Simulation summary

Q: What does rev-vdW-DF2 give for Tl₃TaS₄ (I4̄3m)?
A: The volume is 28.5 Å³/atom.
Experimentally, it has a volume of 28.20 Å³/atom (diffraction).

Task: estimate the r²SCAN+rVV10 result for CuAl2-type Fe₂B.
Answer: volume 9.1 Å³/atom
In experiments on Fe2B (I4/mcm), the volume is 9.24 Å³/atom (diffraction).

Q: What does PET-MAD (a learned potential that was trained on r²SCAN), at its own relaxed structure and not DFT's give for antifluorite Mg2Ge (Fm-3m)?
A: The volume is 21.5 Å³/atom.

Task: estimate the r²SCAN+D3 result for alpha-SrSiO₃ (C2/c).
Answer: volume 14.7 Å³/atom
When it is measured, the volume is 14.92 Å³/atom (293 K, diffraction).

Task: estimate the B3LYP result for åkermanite (Ca₂MgSi₂O₇).
Answer: volume 13.0 Å³/atom
Experimentally, it has a volume of 12.82 Å³/atom (348 K, diffraction).

Task: estimate the HSE06 result for rock salt NiO.
Answer: volume 9.1 Å³/atom
When it is measured, the volume is 9.12 Å³/atom (diffraction).

Q: What does vdW-DF2 give for RbPb₂Cl₅ (P2₁/c)?
A: The volume is 30.8 Å³/atom.

Task: estimate the rev-vdW-DF2 result for CrB-type YSi (Cmcm).
Answer: volume 21.4 Å³/atom

Task: estimate the r²SCAN result for BIBO (BiB₃O₆).
Answer: volume 11.3 Å³/atom
Experimentally, BiB3O6 (C2) has a volume of 11.13 Å³/atom (diffraction).

Q: What does PBE+U give for double perovskite Ba₂NiWO₆?
A: The volume is 13.6 Å³/atom.
Experimentally, Ba2NiWO6 (Fm-3m) has a volume of 13.11 Å³/atom (diffraction).

Task: estimate the revTPSS result for Zn2MoO4(SeO3) (P21).
Answer: volume 14.1 Å³/atom
Experiment gives it a volume of 13.87 Å³/atom (293 K, diffraction).

Q: What does rev-vdW-DF2 give for LaAgSb₂ (P4/nmm)?
A: The volume is 26.3 Å³/atom.

Q: What does revPBE give for HfAg (P4/nmm)?
A: The volume is 20.1 Å³/atom.

Task: estimate the BLYP result for orthorhombic Ba₂SiO₄ (Pnma).
Answer: volume 17.1 Å³/atom
As measured, Ba2SiO4 (Pnma) has a volume of 15.84 Å³/atom (diffraction).

Q: What does RPBE give for EuCdGeSe₄ (Ama2)?
A: The volume is 29.8 Å³/atom.

Q: What does optB88-vdW give for MoSi2-type Hf2Cu (I4/mmm)?
A: The volume is 18.6 Å³/atom.
As measured, it has a volume of 18.64 Å³/atom (diffraction).

Task: estimate the PBE+D3 result for SrAuSi₃ (I4mm).
Answer: volume 18.9 Å³/atom

Task: estimate the LDA result for Tl₆SeI₄ (P4/mnc).
Answer: volume 33.4 Å³/atom
Experimentally, it has a volume of 37.04 Å³/atom (diffraction).

Task: estimate the HSE06+D3 result for chalcopyrite ZnGeP₂.
Answer: volume 19.4 Å³/atom
Experimentally, it has a volume of 20.05 Å³/atom (diffraction).

Q: What does revPBE+D3 give for YTe3 (Cmcm)?
A: The volume is 28.2 Å³/atom.

Task: estimate the r²SCAN0 result for Ag₃PO₄ (P4̄3n).
Answer: volume 13.6 Å³/atom
In experiments on it, the volume is 13.68 Å³/atom (diffraction).

Q: What does BEEF-vdW give for monoclinic Ag₃VO₄?
A: The volume is 16.0 Å³/atom.
Experiment gives Ag3VO4 (C2/c) a volume of 14.58 Å³/atom (100 K, diffraction).

Q: What does LAK give for ilmenite CoTiO₃?
A: The volume is 10.5 Å³/atom.
As measured, it has a volume of 10.31 Å³/atom (diffraction).

Q: What does HSE06 give for AgAlTe₂ (I4̄2d)?
A: The volume is 30.8 Å³/atom.
Experiment gives it a volume of 29.31 Å³/atom (diffraction).